Formula, Space group, Case, Method, Remark, Calculated smallest direct gap [eV], measured
Ga₂AlSb₃, C222₁, -, HSE06@PBE, -, 1.067, -
InAlO₃, R3̄, -, SCAN, -, 3.161, -
NaTaO₃ (sodium metatantalate), P4/mbm, at 8 GPa, GGA-PBE, -, 2.926, "NaTaO3 (Pnma) at ambient pressure: optical gap 4.0 eV (at room temperature, from the onset of optical absorption)"
Sc₂GaAlO₆, P6̄m2, at 16 GPa, RPBE, -, 4.224, -
InGa₅N₆, Cm, (001) plane strained biaxially by -1.5%, r²SCAN, -, 1.716, -
Li₃CuB₄C₄, P2/m, -, GGA-PBE, -, 0.437, -
Ga₈Te₂Se₃S₃, Cm, -, HSE06@PBE, -, 1.603, -
ordered Mg₀.₅Cd₀.₅S, P3m1, -, GW (G₀W₀@PBE), -, 3.176, -
kesterite-type copper zinc tin sulphide, -, (001) plane strained biaxially by +1%, GGA-PBEsol, doubtful: the gap is so narrow that the bands may be crossed or inverted, 0.080, -
BaCaHf2O6, P4/mmm, at 3 GPa, LAK, -, 4.493, -
ZrO2, P42/nmc, "+2.4% uniaxial strain along [001], other dimensions held", HSE06@PBE, -, 6.221, "ZrO2 (tetragonal, P42/nmc): smallest direct gap 5.87 eV (film, nanostructure, 5 nm layers in Al2O3 nanolaminate, Al2O3 absorption subtracted, optical transmission and reflection)"
orthorhombic CsPbBr3, Pnma, -, HSE06@PBE, -, 3.802, -
BaMnSbBi, I4/mmm, -, HSE, "doubtful: the step to a band edge, which was taken from another method's bands, may not hold here", 0.569, -
rock-salt sodium iodide, -, (001) plane strained biaxially by -1.2%, GW (G₀W₀@LDA), -, 5.705, unstrained NaI (Fm-3m): optical gap 5.6 eV (lowest absorption peak)
Sc₄AlInN₆, C2/m, -, LDA, -, 1.566, -
ordered NaBr₀.₇₅Cl₀.₂₅, Pm3̄m, -, LDA, -, 4.282, -